Simulation summary

r2SCAN meta-GGA gives a neutral palladium-site vacancy (V_Pd) (next to 3 Cu, 1 Ni and 8 Pd) in Pd₆NiCu (space group C2/m, No. 12) (32-atom simulation cell, with respect to the elemental phases) a ΔE_f of 1.29 eV.

r2SCAN meta-GGA predicts that substitutional antimony on the silicon site (Sb_Si) in LaGa₂Si₂ (space group P-3m1, No. 164) (1 in every 18 substituted) has a lattice constant a of 4.324 Å, a unit-cell edge length c of 6.829 Å, an avg. dopant–NN distance (4 neighbors) of 2.759 Å and a relative change in volume per atom of 1.489 %.

r2SCAN meta-GGA predicts that Ta₂FeB₂ (space group P4/mbm, No. 127) has a lattice constant a of 5.900 Å and a unit-cell edge length c of 3.231 Å. Measurements on it find a = 5.862, c = 3.276 Å (powder X-ray diffraction refinement).

vdW-DF gives Sc3RuGa2Al2Zn (space group Amm2) a density of states within about 0.4 eV of the Fermi energy of 0.706 states/eV per atom.

HSE12s predicts that a neutral Mg vacancy (11-fold site) in BaMg6Ga4 (space group P-6m2) (33-atom cell) has a density of states within about 0.4 eV of the Fermi energy of 0.299 states/eV per atom.

PET-OMat-S (machine-learned potential) gives Ag substituting for Cu in WPt6Cu (space group P4/mmm) (1 in 4) an energy of substitution of 0.39 eV.

vdW-DF3-opt2 gives the Ti₂RuAl₃ (10-10) surface (space group P6₃/mmc, No. 194) (13.2 Å thin film) a density of states within about 0.2 eV of the Fermi energy of 1.091 states/eV per atom.

HSE06 hybrid DFT predicts that the Ta₃W₄Mo (110) surface (space group P4/mmm, No. 123) (9.0 Å thin film) has a workfunction of 4.83 eV.

HSE06 hybrid DFT gives substitutional tungsten on the tantalum site (W_Ta) (site 2 of 4) in Ta₇Mo (space group P2/m, No. 10) (1 in every 28 substituted) a density of states within about 0.4 eV of the Fermi energy of 0.910 states/eV per atom.

HISS gives Ba2Pd4SbS7 (space group P1) (middle pair) (remark: doubtful: it includes the strain energy of another functional's geometry) a pair binding energy (negative = bound) of -0.626 eV.

PET-MAD-S 1.6 (machine-learned potential) predicts that Zr₂InGa (space group P4/mmm, No. 123) has an atomic volume of 20.3 Å³ per atom.

r²SCAN+D3(BJ) predicts that substitutional oxygen on the sulfur site (O_S) in TaS₂ (space group R-3m, No. 166) (with 3.12% oxygen) (remark: doubtful: the cells may differ in a second way, such as a distortion that only some of them made, so their differences needn't come from the stated change) has a lattice constant a of 3.351 Å, a unit-cell edge length c of 18.21 Å and a relative change in volume per atom of -0.362 %.